Simulation summary

PET-OMAD-S (machine-learned potential) gives the (101̄0) surface plane of Sc₃Ir₂In₃ (P6̄2m, hexagonal) (6.4 Å thin film) a surface energy of 1.7 J/m².
TPSSh predicts that α-SnS has a calculated widest gap near the Fermi level of 1.400 eV and a calculated gap between filled and empty levels of 1.400 eV. In the lab, it shows a band gap of 1.16 eV (orthorhombic (GeS-type, Pnma), single crystal, 20 K, x-polarised optical absorption).
WC predicts that a P dopant on an O site (P_O) in Cu₆ZnO₈ (I4/mmm, tetragonal) (1 in every 16 substituted) (remark: doubtful: it includes the strain energy of another functional's geometry) has a substitution energy of 2.6 eV.
HSE12s predicts that MnPtF₆ (R3̄, rhombohedral) (remark: not the ground state) has a net moment of 0.6 μB per atom.